First-principles data

We ran MACE-MPA-0 (machine-learned potential) on Mg$_2$Cd$_2$SeTe$_3$ (Amm2) and found that its average volume per atom is 33.9 Å^3/atom. We ran r2SCAN on Nb7C2N5 (Immm) (+2% biaxial strain in the (010) plane) and found that its average volume per atom is 11.2 Å^3/atom. We ran r2SCAN on Sc$_3$N (R$\bar{3}$c) (-1.5% equibiaxial strain in (10$\bar{1}$0)) and found that its average volume per atom is 17.9 Å^3/atom. When C$_{10}$H$_{10}$O$_4$S$_2$ (P$\bar{1}$) (external pressure of 6 GPa) is calculated with rVV10, the average volume per atom is 8.2 Å^3/atom. In experiments on C10H10O4S2 (P-1) at ambient pressure, the volume is 10.29 Å³/atom (296 K, diffraction). We ran rSCAN on Sr2VPtO6 (Fm-3m) and found that its average volume per atom is 12.1 Å^3/atom. When C$_5$H$_4$Br$_2$OS$_2$ (C2/c) (external pressure of 3 GPa) is calculated with rVV10, the average volume per atom is 12.9 Å^3/atom. Experimentally, C5H4Br2OS2 (C2/c) at ambient pressure has a volume of 15.00 Å³/atom (100 K, diffraction). We ran MACE-MPA-0 (machine-learned potential) on Ba2RuHgN (P4/mmm) and found that its average volume per atom is 28.2 Å^3/atom. When NbTiN (P4/nmm) is calculated with PBEsol, the average volume per atom is 12.7 Å^3/atom.